{"formula": "CGe3Si3Zr", "sg": "P3m1, No. 156", "xc": "PET-OMAD-S (machine-learned potential)", "heat of formation [eV/atom]": 0.0}
{"formula": "C2Hf3MoN2", "sg": "R-3m, No. 166", "xc": "PET-OMat-S (machine-learned potential)", "B_0 [GPa]": 258}
{"formula": "Cu4In2ScTi", "sg": "P4/mmm, No. 123", "case": "P4/mmm ordered phase, 100% dissimilar pairs", "xc": "optPBE-vdW", "calculated E_g [eV]": 0.0}
{"formula": "Cs2H6MnNa", "sg": "P-3m1, No. 164", "case": "120° spin-spiral state", "xc": "BLYP", "maximum atom-resolved spin moment [Bohr magnetons]": 2.035, "E − E(FM start) [meV per Mn atom]": -0.537}
{"formula": "AgAl4IrSc2", "sg": "Amm2, No. 38", "case": "ε_biax = -1% in the (010) plane", "xc": "MACE-MPA-0 (machine-learned potential)", "mean atomic volume [A^3/atom]": 17}
{"formula": "Au8Ag", "sg": "I4/mmm", "case": "-0.5% uniaxial strain along [110]", "xc": "EAM (force field)", "mean atomic volume [A^3/atom]": 17}
{"formula": "Ti3Al", "sg": "P63/mmc", "case": "+2.4% biaxial strain in the (10-10) plane", "xc": "r²SCAN+D3(BJ)-ATM", "mean atomic volume [A^3/atom]": 17, "experiment": "unstrained Ti3Al (P63/mmc): volume 16.72 Å³/atom (300 K, diffraction)"}
{"formula": "NaCuMnSe2", "sg": "Cm", "case": "-1.6% biaxial strain in the (001) plane", "xc": "r²SCAN", "CBM effective mass [mₑ]": 0.22}